{"formula": "tetragonal HfAu2", "sg": "I4/mmm, #139", "xc": "r²SCAN+rVV10", "mean atomic volume [Å³ per atom]": 18.1}
{"formula": "cubic AcS", "sg": "Fm-3m, #225", "xc": "DFT-r2SCAN", "mean atomic volume [Å³ per atom]": 28.4}
{"formula": "monoclinic LaThTc3Os", "sg": "C2/m, #12", "xc": "DFT-PBE", "mean atomic volume [Å³ per atom]": 19.5}
{"formula": "tetragonal indium tellurate (In2TeO6)", "sg": "P42/mnm, #136", "xc": "HSE06+D3", "mean atomic volume [Å³ per atom]": 12.1}
{"formula": "tetragonal LaRhSi", "sg": "I41md, #109", "xc": "DFT-r2SCAN", "mean atomic volume [Å³ per atom]": 21.8}
{"formula": "orthorhombic W2Os2Pt", "sg": "Cmcm, #63", "xc": "DFT-PBEsol", "mean atomic volume [Å³ per atom]": 14.7}
{"formula": "monoclinic bismuth magnesium titanate (Bi2MgTiO6)", "sg": "P21/c, #14", "xc": "DFT-r2SCAN", "mean atomic volume [Å³ per atom]": 12.1}
{"formula": "orthorhombic BaRh", "sg": "Cmcm, #63", "xc": "DFT-r2SCAN", "mean atomic volume [Å³ per atom]": 30.5}
{"formula": "orthorhombic tin(II) fluoride", "xc": "DFT-r2SCAN", "mean atomic volume [Å³ per atom]": 18.3, "observed": "volume 18.11 Å³/atom (diffraction)"}
{"formula": "rhombohedral PaOI2", "sg": "R3m, #160", "xc": "r²SCAN+rVV10", "mean atomic volume [Å³ per atom]": 27.1}
{"formula": "CsCuAu2S2", "sg": "P-31m", "xc": "r²SCAN+rVV10", "mean atomic volume [Å³ per atom]": 27.2}
{"formula": "hexagonal NdPdAs", "sg": "P63/mmc, #194", "xc": "DFT-r2SCAN", "mean atomic volume [Å³ per atom]": 21.5}
{"formula": "rhombohedral La2SF4", "sg": "R-3m, #166", "xc": "DFT-r2SCAN", "mean atomic volume [Å³ per atom]": 16.2}
{"formula": "trigonal Cu2MgTe2", "sg": "P-3m1, #164", "xc": "DFT-r2SCAN", "mean atomic volume [Å³ per atom]": 21.8}
{"formula": "tetragonal beryllium chromate (BeCrO4)", "sg": "I-4, #82", "xc": "r²SCAN+rVV10", "mean atomic volume [Å³ per atom]": 13.6}
{"formula": "hexagonal InGaO3", "sg": "P63/mmc", "xc": "vdW-DF-cx", "mean atomic volume [Å³ per atom]": 11.6, "observed": "volume 11.42 Å³/atom (diffraction)"}